A (170) slab of HfCoAl2 [Cmcm] (non-spin-polarized) was studied in r²SCAN, where its workfunction equals 3.79 eV. In2Ga3O6N [R3m] (temperature: 300) was studied in GGA-PBEsol, where its lattice thermal conductivity along the most conductive direction at 300 K from the Boltzmann transport equation with PBEsol equals 21.50 W/(m·K), its directionally averaged isotopically pure lattice thermal conductivity κ_lat at 300 K from the Boltzmann transport equation with the PBEsol functional equals 18.92 W/(m·K), its relative contribution of four-phonon processes to the scattering of heat-carrying modes at 300 K, from the Boltzmann transport equation with the PBEsol functional equals 4.8 %, its MFP above which phonons contribute half of κ_L at 300 K from the Boltzmann transport equation with PBEsol equals 97.2 nm, its κ_lat (a axis, 300 K, PBEsol BTE) equals 21.50 W/(m·K) and its PBEsol phonon thermal conductivity in the b direction at 300 K from Boltzmann transport theory equals 21.50 W/(m·K). Within r2SCAN+U+rVV10, BeTiCl4 [Cmcm] is found to have a site magnetic moment (max.) of 1.54 μ_B, a magnetization of 0.00 T and a ferromagnetic stabilization energy relative to the lowest competing magnetic order of -29.9 meV per magnetic atom. Within r²SCAN, CuAsTe [Pnma] is found to have an E_f of -0.07 eV per atom. Within r²SCAN, BaAl3 [P63/mmc] is found to have a volume per atom of 27.5 Å³ per atom. Within r²SCAN, OsSb2 [Pnnm] is found to have a κ_ph,a (300 K, r2SCAN BTE) of 25.03 W/(m·K), a lattice thermal conductivity along the b axis at 300 K (BTE, r2SCAN) of 26.89 W/(m·K), a lattice thermal conductivity along the c axis at 300 K (BTE, r2SCAN) of 24.55 W/(m·K), a Λ at κ_cum/κ_L = 0.5 (r2SCAN phonon BTE, 300 K) of 62.7 nm, an average LTC at 300 K excluding isotope scattering, from r2SCAN Boltzmann transport calculations of 26.38 W/(m·K) and a 4-phonon to total scattering rate ratio τ_4ph⁻¹/τ_tot⁻¹ for heat-carrying modes at 300 K (r2SCAN) of 6 %. Within r²SCAN, a (02-21) slab of calcium titanium oxide [R-3c] is found to have a surface formation energy of 1.25 J/m^2. Within r²SCAN, a (100) slab of ordered Bi2Zr0.75Ti1.25O7 [P1] is found to have a surface formation energy of 0.77 J/m^2. ordered Sn0.5Ge0.5Se [R3m] was studied in HSE06, where its calculated E_gap equals 0.53 eV. Within Boltzmann equation in r2SCAN, ZnTcO3 [R3c] (temperature: 300) is found to have a mean relative phonon linewidth at 300 K (r2SCAN) of 3.1 % and a relative coherence contribution to the lattice thermal conductivity at 300 K (BTE, r2SCAN) of 9.86 %. Within r²SCAN, beta-tellurium dioxide [Pbca] is found to have an E_f of -1.02 eV per atom. As measured, it has a formation enthalpy of -323 kJ/mol (orthorhombic). Within r²SCAN, a (001) slab of BeSb2 [P41212] is found to have a surface formation energy of 0.47 J/m^2. AlTaO4 [I41md] (temperature: 300) was studied in r²SCAN, where its r2SCAN Boltzmann-transport lattice thermal conductivity κ_l along the best-conducting direction at 300 K equals 10.93 W/(m·K), its average LTC at 300 K excluding isotope scattering, from r2SCAN Boltzmann transport calculations equals 10.85 W/(m·K), its four-phonon scattering rate of heat-carrying phonons normalized to their total rate at 300 K (Boltzmann equation, r2SCAN functional) equals 5.2 %, its Λ at κ_cum/κ_L = 0.5 (r2SCAN phonon BTE, 300 K) equals 38.1 nm, its κ_ph,a (300 K, r2SCAN BTE) equals 10.93 W/(m·K) and its lattice thermal conductivity along the b axis at 300 K (BTE, r2SCAN) equals 10.93 W/(m·K). When AlTaO4 (C2/m) is measured, the thermal conductivity is 3.9 W/(m K) (polycrystal, 94.5% dense, 298 K, laser flash with DSC heat capacity). NiPtO3 [R3c] was studied in r2SCAN+U, where its mass density equals 9.61 g/cm3 and its energy relative to the most stable decomposition products equals 21 meV per atom. Within HSE06, Ge2ON2 [Cmc21] (temperature: 300) is found to have a lattice part of the thermal conductivity parallel to c at 300 K (Boltzmann transport theory, HSE06 hybrid DFT) of 50.65 W/(m·K) and a HSE06 isotope effect P = κ_pure/κ_nat − 1 on the lattice thermal conductivity at 300 K of 5.0 %. Ga3AsS3 [R3m] was studied in r2SCAN+rVV10, where its volume per atom equals 21.3 Å³ per atom. Sc2Sn3TeO12 [Cmmm] (temperature: 300) was studied in Boltzmann equation in r2SCAN, where its directionally averaged lattice contribution to the thermal conductivity at 300 K (DFT, r2SCAN) equals 22.5 W/(m·K), its lowest principal lattice thermal conductivity at 300 K from the phonon Boltzmann equation with r2SCAN force constants equals 17.82 W/(m·K), its κ_ph anisotropy ratio (max/min, 300 K, r2SCAN-BTE) equals 1.48, its mean ratio of phonon line width to phonon frequency at 300 K (DFT-BTE, r2SCAN) equals 0.97 % and its relative coherence contribution to the lattice thermal conductivity at 300 K (BTE, r2SCAN) equals 1.77 %. Within r²SCAN, Hf2BN [R-3m] is found to have a net magnetic moment μ of 0.00 Bohr magnetons per atom. Within r²SCAN, a (0001) slab of silicon carbide [R-3m] is found to have a surface formation energy of 3.35 J/m^2. Experimentally, SiC (phase not stated) has a mean surface energy of 2.8 J/m² (ceramic). Within first-order quasi-harmonic phonons in HSE06 (with r2SCAN's k-mesh correction), magnesium cobaltite [Fd-3m] is found to have a HSE06 equilibrium volume at 300 K with phonon contributions of 9.44 Å³ per atom and a degree of cancellation of the positive part of the thermal expansion by negative-γ phonon modes at 300 K with the HSE06 hybrid functional of 5 %. Within r²SCAN, a (112) slab of dimolybdenum boride [Fddd] is found to have a workfunction of 4.23 eV. Within r2SCAN+rVV10, Re2B [P63/mmc] is found to have a net magnetic moment μ of 0.00 Bohr magnetons per atom. Te7S2 [C2] was studied in strained cells' levels (r2SCAN, without spin-orbit coupling), where its deformation potential constant for holes equals 2.4 eV. Li2Zr7S9 [P3m1] was studied in GGA-PBEsol, where its calculated E_gap equals 0.00 eV.